1. ordered AlP0.8As0.2 in I-4: DFT (r2SCAN) volume 21.0 Å3/atom
2. HfZr2NbO8 in I-4, -1% uniaxial strain along [001]: MACE-MPA-0 (machine-learned potential) volume 11.4 Å3/atom
3. AlBN2 in P3m1, -2% uniaxial strain along [11-20]: PBEsol+D3(BJ) volume 8.0 Å3/atom
4. PbGeAs2 in R3m: PET-OMAD-S+D3(BJ) (machine-learned potential) volume 28.0 Å3/atom
5. K2LiScCl6 in Fm-3m: DFT (PBE) volume 25.9 Å3/atom
6. CoMnV2O7 in C2, -3% uniaxial strain along [010]: MACE-MPA-0 (machine-learned potential) volume 12.9 Å3/atom
7. CuPt-ordered In0.5Ga0.5Sb: PET-MAD-S 1.6 (machine-learned potential) volume 32.0 Å3/atom
8. CuAu-I ordered In0.5Ga0.5As, +3% uniaxial strain along [110]: DFT (PBE) volume 26.9 Å3/atom
9. PbHgTe2 in R-3m, at 3 GPa: vdW-DF-cx volume 29.2 Å3/atom
10. PdRuNi2Ge2Si2 in Pm, at 10 GPa: DFT (PBE) volume 13.2 Å3/atom
11. CuIn2Bi2 in I4mm: PBE+D3(BJ) volume 24.7 Å3/atom
12. Hf2GeO3 in P-6m2: DFT (PBEsol) volume 13.1 Å3/atom
13. WIrO4 in Cmmm, -1.6% uniaxial strain along [010]: PW91 volume 11.2 Å3/atom
14. Ru2Ir2Cu3Al7 in P4mm: PET-OMat-S (machine-learned potential) volume 13.4 Å3/atom
15. Sb4SeTe5 in R-3m: PBE+D3(BJ) volume 30.5 Å3/atom
16. ZrTa3Si2 in Pmc21: DFT (PBEsol) volume 16.6 Å3/atom
17. Sn2GeTe3 in P-3m1, -1% biaxial strain in the (0001) plane: MS2 volume 28.8 Å3/atom
18. ordered Ga0.625Al0.375Te in P3m1: PBE+D3(BJ) volume 30.0 Å3/atom
19. ordered Ga0.5Al0.5P in Pmc21: DFT (r2SCAN) volume 20.4 Å3/atom
20. Mg3PdAu8 in P-4m2: SevenNet-l3i5 (machine-learned potential) volume 19.6 Å3/atom
21. Cd2ZnSe3 in I-4m2: DFT (PBE) volume 27.6 Å3/atom
22. La4PdNiO8 in C2/m, at 1.5 GPa: DFT (PBE) (remark: not the ground state) volume 14.7 Å3/atom
23. Cd4PTe2Br in Pmm2, +2.4% uniaxial strain along [100]: PET-OMat-S+D3(BJ) (machine-learned potential) volume 32.4 Å3/atom
24. PbCdTe2 in I4/mcm, at 3 GPa: DFT (r2SCAN) volume 28.7 Å3/atom
25. Cu2AgSn in Fm-3m: WC volume 15.4 Å3/atom
26. ordered NiSi0.25Ge0.75 in Pm: DFT (PBEsol) volume 12.8 Å3/atom
27. sylvite (KCl), -1.2% biaxial strain in the (001) plane: DFT (PBE) volume 31.9 Å3/atom [measured: unstrained KCl (Fm-3m): volume = 31.08 Å³/atom (298 K, diffraction)]
28. Pb2TiSnO6 in Fm-3m: MACE-MPA-0+D3(BJ) (machine-learned potential) volume 13.0 Å3/atom
29. RbAu3Se2 in P-3m1, +0.75% uniaxial strain along [0001]: WC volume 28.0 Å3/atom [measured: unstrained RbAu3Se2 (P-3m1): volume = 28.17 Å³/atom (diffraction)]
30. Ti3Co3GeSi2 in P-6: DFT (PBEsol) volume 12.8 Å3/atom
31. ordered In0.375Ga0.625N in Pm, +0.5% biaxial strain in the (001) plane: MACE-MPA-0 (machine-learned potential) volume 13.2 Å3/atom
32. TiWGe2Si2 in C2: SevenNet-l3i5 (machine-learned potential) volume 15.0 Å3/atom